First-principles data

formula; space group; system; theory; remark; result; measured
Sc3Ir2CoSn3; P-62m; -; HSE12s; -; "density of states within about 0.4 eV of the Fermi level 0.280 states/eV per atom; spin polarisation near the Fermi level -9.16 %; largest spin moment on one atom 1.409 μB"; -
SSc₂Se; P6₃/mmc; -; DFT (r2SCAN); -; density of states within about 0.4 eV of the Fermi level 0.404 states/eV per atom; -
NbS₆Sn₂; -; neutral Nb vacancy defect (Vac_Nb) in a sheet, 36-atom cell; DFT (r2SCAN); -; density of states within about 0.4 eV of the Fermi level 0.400 states/eV per atom; -
CaCo₆Sb₄; P-6m2; Pb on the Sb site (Pb_Sb) (9-fold site), 1 in 12; DFT (PBEsol); -; "density of states within about 0.4 eV of the Fermi level 0.875 states/eV per atom; spin polarisation near the Fermi level -8.02 %"; -
famatinite-type AsCu₃Se₄; -; Cd on the As site (Cd_As), 1 in 4; hybrid DFT (HSE06); -; density of states within about 0.4 eV of the Fermi level 0.290 states/eV per atom; -
NbS₄V; C2/m; -; r²SCAN+D3(BJ); -; "density of states within about 0.4 eV of the Fermi level 0.297 states/eV per atom; spin polarisation near the Fermi level -54.01 %; largest spin moment on one atom 1.205 μB"; -
In₂MgRh₃; P-3m1; Pb on the In site (Pb_In), 1 in 12; DFT (r2SCAN); -; density of states within about 0.4 eV of the Fermi level 0.265 states/eV per atom; -
AlPt₄Sr₂Zn₃; P-4m2; Cu on the Pt site (Cu_Pt) (site 2 of 3), 25% Cu; hybrid DFT (HSE06); -; density of states within about 0.4 eV of the Fermi level 0.344 states/eV per atom; -
Pt₅Se₈Te₂; P-3m1; P on the Se site (P_Se) (site 3 of 4), 1 in 24; HSE06+D3(BJ); -; density of states within about 0.4 eV of the Fermi level 0.203 states/eV per atom; -
TaIrCo4; F-43m; Fe substituting for Co, 1 in 16; hybrid DFT (HSE06); doubtful: the cells may be in different spin or electronic states, so their differences needn't come from the stated change; "density of states within about 0.4 eV of the Fermi level 0.310 states/eV per atom; spin polarisation near the Fermi level -51.65 %"; -
Hf₄Se₆Te₄Zr; P3m1; Sb on the Te site (Sb_Te) (site 2 of 4), 1 in 12; r²SCAN+D3(BJ); -; density of states within about 0.4 eV of the Fermi level 0.188 states/eV per atom; -
GeLaMn; P4/nmm; -; DFT-LDA; -; "density of states within about 0.4 eV of the Fermi level 0.990 states/eV per atom; spin polarisation near the Fermi level -35.18 %; largest spin moment on one atom 2.245 μB"; ordered moment = 2.41 μB (for Mn, 280 K, neutron powder diffraction)
SrAgZn2In; C2; Li substituting for Ag, 1 in 5; r²SCAN+SOC; -; density of states within about 0.4 eV of the Fermi level 0.469 states/eV per atom; -
Hf2CN; R3m; Si substituting for C, 1 in 7; r²SCAN+D3(BJ)-ATM; -; density of states within about 0.4 eV of the Fermi level 0.293 states/eV per atom; -
Nb₄Ru; R-3m; -; LDA (VWN); -; density of states within about 0.4 eV of the Fermi level 0.697 states/eV per atom; -
Ta6MoC7; C2/m; V substituting for Ta (site 1 of 3), 1 in 18; r²SCAN+SOC; -; density of states within about 0.4 eV of the Fermi level 0.328 states/eV per atom; -
Al₅Mg₇Sr; Cm; neutral He interstitial (Heᵢ), 26-atom cell; DFT (PBEsol); -; density of states within about 0.4 eV of the Fermi level 0.390 states/eV per atom; -
AgAu₈Zn₅; I-4; -; DFT-LDA; -; density of states within about 0.4 eV of the Fermi level 0.277 states/eV per atom; -
Al₄Co₁₀NiPt; Imm2; -; N12; -; "density of states within about 0.4 eV of the Fermi level 1.293 states/eV per atom; spin polarisation near the Fermi level -57.61 %; largest spin moment on one atom 1.266 μB"; -
Pd₆SbSc; P4/mmm; -; hybrid DFT (HSE06); -; density of states within about 0.4 eV of the Fermi level 0.292 states/eV per atom; -
Cu₂MnRh₅; I4/mmm; neutral Mn vacancy defect (Vac_Mn), 32-atom cell; HISS; -; "density of states within about 0.4 eV of the Fermi level 0.474 states/eV per atom; spin polarisation near the Fermi level -4.50 %; net spin moment of the cell 19.67 μB; largest spin moment on one atom 4.324 μB"; -
C₇Nb₂Ta₄V; R3m; Si on the C site (Si_C) (site 6 of 7), 4.76% Si; DFT (r2SCAN); -; density of states within about 0.4 eV of the Fermi level 0.359 states/eV per atom; -
CoRhV₆; Pm-3; -; DFT (PBEsol); -; density of states within about 0.4 eV of the Fermi level 0.995 states/eV per atom; -
In₃Pd₂; P-3m1; -; DFT (r2SCAN); -; density of states within about 0.4 eV of the Fermi level 0.261 states/eV per atom; -